Computed values

Ag6Bi2SC4O16 (space group Fd-3, No. 203) was studied in r2SCAN meta-GGA, where its volume equals 13.9 Å³/atom. Within r2SCAN+D3(BJ)+SOC, HfIrIn5 (space group P4/mmm, No. 123) is found to have a volume of 21.3 Å³/atom. Within EAM (force field), Co4CuAl5 (space group R-3m, No. 166) (ε_biax = +3% in the (0001) plane) is found to have a volume of 13.8 Å³/atom. Mg3Be2Se2Te3 (space group Imm2, No. 44) was studied in r2SCAN meta-GGA, where its volume equals 26.2 Å³/atom. Within HSE06 hybrid DFT, Cd3Pb3Se2Te4 (space group Cm) is found to have a volume of 34.5 Å³/atom. Experimentally, BaNiO3 (P63mc) has a volume of 13.20 Å³/atom (diffraction). BaNiO3 (space group P6_3mc, No. 186) was studied in PET-OMat-S (machine-learned potential) (remark: doubtful), where its volume equals 13.6 Å³/atom. Within PET-OMAD-S (machine-learned potential), La2AgHg (space group Fm-3m, No. 225) is found to have a volume of 27.6 Å³/atom. When C6H16ClIN2Zn (C2/c) at ambient pressure is measured, the volume is 10.90 Å³/atom (100 K, diffraction). C6H16ClIN2Zn (space group C2/c, No. 15) (at p = 3 GPa) was studied in rVV10, where its volume equals 9.1 Å³/atom.